Task: estimate the PBE+D3(BJ) result for ZnPb3O4 (P4mm) (+1% uniaxial strain along [100]).
Answer: lattice constant c 9.092 Å, density 8.490 g/cm³, mean distance to the nearest neighbour 2.222 Å, shortest distance from O to its first shell of neighbours 2.027 Å, longest distance from O to its first shell of neighbours 2.360 Å and mean transverse strain -0.513 %

Q: What does HSE03 give for GeSi2O6 (C2)?
A: The calculated smallest direct gap is 6.564 eV.

Q: What does DFT-PBEsol give for ordered Mg0.2Zn0.8O (P3m1) (+1% biaxial strain in the (0001) plane)?
A: The calculated smallest direct gap is 0.914 eV.
Measurements on Mg0.2Zn0.8O (alloy, Fm-3m) find a smallest direct gap of 4.73 eV (film, abstract says band gap).

Task: estimate the DFT-PBE result for MoCrNi2 (P4/mmm) (-2.4% biaxial strain in the (001) plane) (remark: doubtful).
Answer: lattice constant a 2.490 Å, lattice constant c 7.692 Å, density 9.241 g/cm³, mean distance to the nearest neighbour 2.490 Å, shortest distance from Mo to its first shell of neighbours 2.490 Å and longest distance from Mo to its first shell of neighbours 2.707 Å

Q: What does DFT (LDA) give for Ge5Si (P3m1)?
A: The calculated smallest direct gap is 0.298 eV.

Q: What does hybrid DFT (HSE06) give for K2Te3 (Pnma) (remark: doubtful: the k-points may have missed a band edge, or a crossing of bands)?
A: The calculated band gap is 1.4 eV.

Task: estimate the MACE-MPA-0 (machine-learned potential) result for MgMnSeTe (Pm).
Answer: formation energy -0.6 eV/atom

Q: What does MACE-MPA-0 (machine-learned potential) give for ordered Al0.5Ga0.5BAs2 (P-42m)?
A: The lowest optical phonon at the zone centre (negative if imaginary) is 88.69 cm⁻¹.

Q: What does MEAM (force field) give for MnFeNi2 (Imm2) (+1.5% biaxial strain in the (001) plane)?
A: The volume is 12 Å³/atom.

Task: estimate the DFT-PBE result for Hf2Zr2CN2 (R3m).
Answer: volume 14 Å³/atom

Task: estimate the PET-OMat-S (machine-learned potential) result for α-nickel(II) sulfide (-1.5% uniaxial strain along [1-100]).
Answer: energy relative to the unstrained cell 0.574 meV/atom and uniaxial stress, positive in tension -0.941 GPa

Q: What does DFT (r2SCAN) give for VWC2 (Pmm2) (-1.5% biaxial strain in the (001) plane)?
A: The longest distance from W to its first shell of neighbours is 2.163 Å and the strain normal to the (001) plane is 1.018 %.

Q: What does DFT-PBEsol give for a sheet of SnSSe (+2.4% uniaxial strain along a shortest lattice vector) (remark: doubtful)?
A: The electron affinity is 5.6 eV.

Q: What does TPSS give for TiTa (P4/mmm)?
A: The formation energy is 0.1 eV/atom.

Task: estimate the PET-MAD-S 1.6+D3(BJ) (machine-learned potential) result for ordered SnS1.25Se0.75 (P3m1).
Answer: lowest optical phonon at the zone centre (negative if imaginary) 17.66 cm⁻¹

Q: What does WC give for MoSi2-type Au2Al (at 4 GPa)?
A: The calculated band gap is 0.0 eV.
Experimentally, Au2Al (phase not stated) at ambient pressure has a band gap of 0 eV (metallic, no gap).